DFT results

crystal & space group & system & theory & remark & result & experiment \\
\hline
PdPt$_3$Ge$_2$Si$_2$ & No. 6 & - & SevenNet-l3i5 (machine-learned potential) & - & formation energy from the elements -0.59 eV per atom & - \\
TaRhCo$_2$ & No. 123 & - & AM05 & - & DOS near E$_F$ (about ±0.2 eV) 0.847 states/eV per atom; ⟨v$_F$⟩ 3.056 10⁵ m/s & - \\
TiWO$_5$ & No. 51 & - & PET-OMat-S (machine-learned potential) & doubtful: it relaxed to a cell whose proportions differ from the given one's by over 8%; without LO-TO splitting & highest optical phonon frequency at Γ 806 cm-1 & - \\
HfSiO$_4$ & No. 5 & at p = 4 GPa & vdW-DF-cx & - & mean atomic volume 13.4 A^3/atom & HfSiO4 (I41/amd) at ambient pressure: volume 10.73 Å³/atom (diffraction) \\
quartz (SiO$_2$) & No. 154 & under biaxial strain of +1% in the (0001) plane & PBE & - & m$_e$* 0.81 m_e & SiO2 (amorphous): electron mass 0.5 m_e (film, tunnelling effective mass, thermally grown thin oxide, Fowler-Nordheim tunnelling) \\
ordered In$_{0.375}$Al$_{0.625}$N & No. 156 & - & PBEsol & - & unit-cell edge length a 3.260 Å; c lattice constant 21.33 Å; density ρ 5.002 g cm⁻³; mean distance to the closest neighbouring atom 1.940 Å; minimum first-shell distance around In 2.077 Å; first-shell In bond distance (max.) 2.188 Å & - \\
In$_5$P$_2$As$_2$Sb & No. 44 & - & PBEsol & doubtful & θ$_D$ from the mean sound velocity 239.4 K & - \\
Fe$_2$PtNi & No. 65 & -3% biaxial strain in (010), no Poisson relaxation & PBEsol & - & DOS near E$_F$ (about ±0.2 eV) 0.661 states/eV per atom; spin polarisation of the electronic states near the Fermi level -21.71 %; maximum atom-resolved spin moment 2.566 μ_B; strain energy 40.32 meV per atom; average in-plane stress (tensile positive) -18.22 GPa & - \\